Computed values

compound  symmetry  case  method  remark  result  observed
NbCuAl  I4mm  (100) surface, 5.7 Å film  MACE-MPA-0 (machine-learned potential)  -  surface energy 1.9 J/m²  -
Cl4 Cs2 F2 Se1  I4/mmm  neutral Se vacancy (V(Se)), 36-atom cell  DFT (PBEsol)  doubtful: the moment doesn't fit the electron count, so bands are partly filled on this k-mesh  net spin moment of the cell 3.85 μB; largest spin moment on one atom 0.620 μB  -
Co1 Ni3 Pt2  Pm  -  EAM (force field)  -  volume 12 Å³ per atom  -
Ga1 S3 Te4 Y8  R3̄m  neutral Y vacancy (V(Y)) (3-fold site), 32-atom cell, from the pure elements  r2SCAN+SOC  doubtful: it includes the strain energy of another functional's geometry  formation energy 1.3 eV  -
Ba2 Bi2 O2 Te3  C2/m  -  SevenNet-0 (machine-learned potential)  -  bulk modulus 26 GPa  -
BaNb7O9  P4/mmm  C substituting for O (site 1 of 4), 1 in 18  r2SCAN+rVV10  -  density of states within about 0.4 eV of the Fermi level 0.277 states/eV per atom  -
As2 Ga5 N2 Sb1  R3m  Si at the As position (Si(As)) (site 1 of 2), 1 in 8  DFT (PBEsol)  -  substitution energy 0.9 eV  -
B1 W2  I4/mcm  -  DFT (r2SCAN)  -  lattice constant a 5.562 Å; lattice constant c 4.757 Å  a = 5.564, c = 4.74 Å (tabulated value quoted from Samsonov et al.)
S3 Se1 Ta1 W1  -  neutral W vacancy (V(W)) in a sheet, 36-atom cell  DFT (r2SCAN)  -  height between the outermost atoms 3.571 Å; mean outward shift of the defect site's first shell of neighbours 0.059 Å; largest shift of a host atom 0.402 Å  -
I1 O6 Pt1 Rb1 (112̄0) surface  P312  10.4 Å film  DFT (r2SCAN)  -  calculated band gap 1.2 eV  -
Al1 C2 Ga1 Ta4  P6̄m2  N at the C position (N(C)), 1 in 8  r2SCAN+D3(BJ)-ATM+SOC  doubtful: it includes the strain energy of another functional's geometry  substitution energy -0.4 eV  -
As2 Eu1 Ru2  -  slab model of the (101) surface, about 8 Å thick  DFT (r2SCAN)  -  work function 4.6 eV  -
ordered Cs₀.₂K₀.₈H  C2/m  -  DFT (PBEsol)  -  elastic Debye temperature 249.6 K  -
MgS2  R-3m  (11-20) surface, 9.8 Å film  DFT (r2SCAN)  -  ionization energy 5.2 eV  -
Cr1 Ir2 Rh1  I4/mmm  -  DFT (PBEsol)  -  density of states within about 0.2 eV of the Fermi level 1.018 states/eV per atom; mean Fermi velocity 4.308 10⁵ m/s; spin polarisation near the Fermi level 15.94 %; shear modulus (Hill average) 203.6 GPa; Young's modulus (Hill average) 504.6 GPa; elastic constant C11 526.8 GPa  -
As3 La2 Ni4 Sb1  P4̄m2  Pb at the Sb position (Pb(Sb)), 1 in 4  hybrid DFT (HSE06)  doubtful: it includes the strain energy of another functional's geometry  substitution energy 1.1 eV  -